Simulation summary

## Ti4TaV3Mn2 in Amm2, +3% uniaxial strain along [100]
BEEF-vdW results
volume per atom: 15 Å³ per atom

## Ti$_{4}$SnGeAs$_{2}$Te$_{4}$ in I$\bar{4}$2m
r2SCAN+D3(BJ) results
calculated bandgap: 0.0 eV

## LiHg$_{2}$BSe$_{4}$ in I$\bar{4}$, +3% biaxial strain in the (001) plane
DFT-PBEsol results
remark: without LO-TO splitting
highest-frequency Γ mode without LO–TO splitting: 553 1/cm

## cubic Cd1 Nd1 Ni4 in F-43m
DFT-PBEsol results
remark: doubtful
density of states within about 0.2 eV of the Fermi energy: 1.581 states/eV per atom
electron spin polarization in an energy window around E$_{F}$: 70.73 %

## ZrNbIn in I4mm
DFT-PBEsol results
volume per atom: 20 Å³ per atom

## HgBe$_{3}$S$_{2}$Se$_{2}$ in Pmm2, -0.8% biaxial strain in the (001) plane
MACE-MPA-0 (machine-learned potential) results
volume per atom: 19 Å³ per atom

## Ca$_{2}$TaNbO$_{7}$ in Cm
r2SCAN+D3(BJ) results
direction-averaged optical dielectric constant: 3.299
orientationally averaged refractive index in the long-wavelength limit: 1.816

## orthorhombic tridymite (silica) in C222$_{1}$, +1% biaxial strain in the (001) plane
non-SCC DFTB (tight binding) results
volume per atom: 14 Å³ per atom
experiment: unstrained SiO2 (C2221): volume 15.08 Å³/atom (diffraction)

## WRu$_{2}$Zn in Fm$\bar{3}$m, at 2.5 GPa
vdW-DF3-opt1 results
remark: without LO-TO splitting
highest-frequency Γ mode without LO–TO splitting: 247 1/cm

## In$_{4}$GaAsSb$_{4}$ in R3m
DFT-r2SCAN results
density of states within about 0.2 eV of the Fermi energy: 0.030 states/eV per atom

## PtAlSi in F$\bar{4}$3m
PET-MAD-S 1.6 (machine-learned potential) results
ΔE$_{f}$: -0.8 eV per atom

## MoAl3 in P63/mmc
DFT-r2SCAN results
density of states within about 0.2 eV of the Fermi energy: 0.685 states/eV per atom

## Mg3Sc3Au2 in P-62m, on the lattice of Mg3Sc3Rh2
DFT-PBEsol results
room-temperature resistivity: 41 μΩ-cm

## AcZn2PN4 in I-42m, +0.75% biaxial strain in the (100) plane
DFT-r2SCAN results
volume per atom: 13 Å³ per atom

## Zn$_{2}$Hg$_{4}$Se$_{3}$S$_{3}$ in P1
Stillinger-Weber (force field) results
shear modulus (VRH average): 24.76 GPa
VRH-averaged elastic modulus E: 66.06 GPa
ν$_{H}$: 0.334
speed of sound (longitudinal, polycrystalline): 3.742 km/s
transverse elastic wave velocity in the polycrystal: 1.869 km/s
Debye temperature from elastic constants: 214.3 K

## ScNb2Zn in P4/mmm
DFT-r2SCAN results
remark: doubtful
mean Fermi velocity ⟨v$_{F}$⟩: 2.625 10⁵ m/s

## Rb$_{3}$ClBr$_{2}$ in P$\bar{3}$m1
DFT-r2SCAN results
m$_{e}$*: 0.40 m_0

## beta-tin in I4$_{1}$/amd, -3.6% uniaxial strain along [100], other dimensions held
DFT-HSE06 results
calculated bandgap: 0.0 eV
experiment: unstrained Sn (I41/amd): band gap 0 eV (a metal, no gap)

## Sr2ZrO3F2 in P4/nmm
SevenNet-l3i5 (machine-learned potential) results
remark: without LO-TO splitting
highest-frequency Γ mode without LO–TO splitting: 711 1/cm

## ScZn$_{2}$ in P6/mmm, -1% biaxial strain in the (0001) plane
PET-OMat-S (machine-learned potential) results
volume per atom: 17 Å³ per atom

## InGaAsSb in Pmn2$_{1}$
DFT-HSE06 results
calculated bandgap: 0.0 eV

## CoPd$_{3}$ in I4/mmm
DFT-PBEsol results
remark: without LO-TO splitting
highest-frequency Γ mode without LO–TO splitting: 233 1/cm

## GdScO$_{2}$ in R$\bar{3}$m, at 4 GPa
DFT-r2SCAN results
net spin moment: 1.8 μ_B/atom

## layered hexagonal MgMoN$_{2}$, -4.5% biaxial strain in the (10-10) plane
AM05 results
volume per atom: 9 Å³ per atom
experiment: unstrained MgMoN2 (P63/mmc): volume 9.68 Å³/atom (298 K, diffraction)